Simulation summary

At the HSE06 level, TaNO (C2/m) shows a calculated smallest direct gap of 3.672 eV. When it is measured, the smallest direct gap is 2.59 eV (powder, optical).
According to r²SCAN, CsNaCdTe2 (I-4m2) has a hole mass (harmonic mean over directions) of 0.539 m_e.
According to r²SCAN, AlBP2 (P-4m2) (at 4 GPa) has a volume of 15.3 Å³/atom.
At the HSE06 level, 15R-SiC (ε_biax = -0.8% in the (11-20) plane) shows a volume of 10.1 Å³/atom. In experiments on unstrained SiC (P3m1), the volume is 10.33 Å³/atom (diffraction).
At the r²SCAN level, LaNbS4 (lanthanum niobium sulfide) (P2/c) shows a volume of 23.7 Å³/atom.
According to PBEsol, CaAgRhH6 (calcium silver rhodium hydride) (F-43m) (-1.5% axial strain in the [001] direction) (remark: without LO-TO splitting) has a top optical phonon of 1906 cm-1.
According to HSE06, ordered AlP0.8As0.2 (I-4) (pressurized to 1.5 GPa) has a calculated band gap of 2.21 eV.
According to WC, Sr2Au2ZnSi5 (strontium gold zinc silicide) (Amm2) has a density of states within about 0.2 eV of the Fermi level of 0.365 states/eV per atom.